Calculated properties

Calculations on WReSe$_{4}$ [P$\bar{6}$m2] with PBE+D3(BJ) yield an electronic DOS in a window of about ±0.2 eV centered on the Fermi energy of 0.548 states/eV per atom and a spin polarization near E$_{F}$ of 11.26 %.
Calculations on Ag$_{3}$Sb [P6$_{3}$/mmc] with DFT (LDA) (remark: doubtful) yield an electronic DOS in a window of about ±0.2 eV centered on the Fermi energy of 0.185 states/eV per atom.
With DFT (LDA), we obtain for GeSb2S2Te2 [R3m] (+2% biaxial strain in the (0001) plane) a harmonic average of the effective mass of holes over crystal directions of 0.294 m_0, a strain energy per atom of 5.750 meV per atom and an average in-plane stress (tensile positive) of 1.809 GPa.
Calculations on caesium oxide [R$\bar{3}$m] (biaxially strained by -2% in the (0001) plane) with DFT-PBE yield a cell volume per atom of 38.2 Å^3/atom. Experimentally, unstrained Cs2O (R-3m) has a volume of 33.10 Å³/atom (diffraction).